Calculated properties

formula  space group  system  experiment  functional  result
half-Heusler MgCuSb  -  -  -  DFT (PBEsol)  density 5.95 g/cm³; states at Fermi level 0.14 per eV per atom
SrY3Te4  Pm-3m  -  -  r²SCAN+rVV10  net moment 0.00 μB per atom
Th3P4-type Th3As4  -  -  band gap 0.43 eV (experimental value quoted from the Gmelin handbook)  HSE06 hybrid DFT  calculated least direct gap 0.78 eV; density 9.52 g/cm³; energy above competing phases -113 meV/atom
Ba2CuO3  #71  -  -  r²SCANh  energy of formation -2.19 eV per atom
In2SnTe3  #139  -  -  r²SCAN+rVV10  energy of formation -0.34 eV per atom
O3-NaTiO2  R-3m  bands: r2scan, kelvin: 600  -  r²SCAN+DMFT on the frontier bands at 600 K  instantaneous local moment along one axis by DMFT on the frontier bands 1 μB
Ag2ZnGeTe4  #7  -  -  HSE06+D3  volume 29.1 Å³ per atom
Ti4GeB2N2  P-6m2  -  -  r2SCAN meta-GGA  phonon-limited resistivity at 300 K along the best direction in r2SCAN 19.25 μΩ cm; ratio of the highest to the lowest resistivity by direction in r2SCAN 1.38; phonon-limited resistivity at 77 K by Ziman's formula in r2SCAN 1.52 μΩ cm; rise of the phonon-limited resistivity with temperature at 300 K 0.461 % per K; Drude lifetime of the electrons at 300 K in r2SCAN 9.1 fs; plasma energy in r2SCAN 5.03 eV
Cs2RbTa3O6(BO3)2(001) slab  #38  -  -  r2SCAN meta-GGA  surface energy 0.64 J/m²
ordered In0.5Ga0.25Al0.25P  #121  carriers: electrons  -  a thermal average over PBEsol's bands (fitted to HSE06's)  electrons' conductivity mass on HSE06's bands 0.205 mₑ
molybdenum mononitride(211) slab  #221  -  -  r2SCAN meta-GGA  surface energy 1.93 J/m²
Ba4GeSb4  #218  temperature: 300  -  r²SCAN+rVV10  lattice thermal conductivity along c at 300 K by the Boltzmann equation in r2SCAN 1.29 W/(m K)
L12 ZrIr3  -  -  -  r²SCAN+rVV10  energy of formation -0.80 eV per atom
Rb6PdGe4Cl24  #12  -  -  r²SCAN+rVV10  net moment 0.00 μB per atom
Ca2Zr7O16  #12  -  -  r2SCAN meta-GGA  net moment 0.00 μB per atom
Pd2Cu11Zn7  #47  -  -  r2SCAN meta-GGA  density 9.08 g/cm³; energy above competing phases 29 meV/atom; cohesive energy 3.22 eV/atom; states at Fermi level 0.32 per eV per atom
InV7O18  P-1  -  -  r²SCAN+U  volume 15.9 Å³ per atom
FeCoB(210) slab  #69  -  -  r2SCAN meta-GGA  work function 4.58 eV
Ba8MnGe  #129  -  -  r2SCAN meta-GGA  volume 56.4 Å³ per atom
Ac2CuO4  #139  -  -  r²SCAN+U  volume 14.6 Å³ per atom
Al4Si3O12  #62  -  -  HSE06 hybrid DFT  calculated least direct gap 7.13 eV; density 3.13 g/cm³; energy above competing phases 113 meV/atom
BePd2S3  #119  temperature: 300  -  r2SCAN meta-GGA  lattice thermal conductivity in its best direction at 300 K by the Boltzmann equation in r2SCAN 49.83 W/(m K); mean lattice thermal conductivity with one isotope of each element at 300 K by the Boltzmann equation in r2SCAN 43.71 W/(m K); share of the heat-carrying phonons' scattering that is by four-phonon collisions at 300 K by the Boltzmann equation in r2SCAN 8.0 %; free path beyond which half of the heat is carried at 300 K by the Boltzmann equation in r2SCAN 159.7 nm; lattice thermal conductivity along a at 300 K by the Boltzmann equation in r2SCAN 49.83 W/(m K); lattice thermal conductivity along b at 300 K by the Boltzmann equation in r2SCAN 49.83 W/(m K)
In2S3  I41/amd  -  band gap 2.0 eV (β, direct)  HSE06 hybrid DFT  calculated band gap 1.90 eV
Al2S3  Pna21  -  Al2S3 (P61): formation enthalpy -1.5 eV/atom (298 K, combustion microbomb calorimetry)  r2SCAN meta-GGA  energy of formation -1.19 eV per atom
3R-molybdenum disulfide  #160  -  bulk modulus 49 GPa (3-layer polytype, powder, 300 K, synchrotron X-ray diffraction)  r²SCAN+rVV10  bulk modulus 58 GPa
Sc3Zr3TaN8  P2/m  -  -  r2SCAN meta-GGA  contrast of the reflectance between polarisations at 633 nm 6 points
CsBiO3  #194  -  -  BSE on r²SCAN  linear dichroism of the O K edge 4.80 Mb; depth of the O K edge's first peak under the conduction band by the Bethe-Salpeter equation 1.5 eV
ordered Cs2Ga0.5Al0.5Bi2  #11  -  -  r2SCAN meta-GGA  calculated least direct gap 0.89 eV
B1 strontium telluride  -  -  smallest direct gap 3.6 eV (optical spectroscopy)  HSE06 hybrid DFT  calculated least direct gap 3.26 eV
Nb2MoO8  #35  start: r²SCAN  -  GW (G₀W₀@r²SCAN)  calculated band gap 3.03 eV
Ta2Mo2C3  C2/m  -  -  r2SCAN meta-GGA  net moment 0.00 μB per atom
RaPb2  P-3m1  -  -  r2SCAN meta-GGA  energy of formation -0.57 eV per atom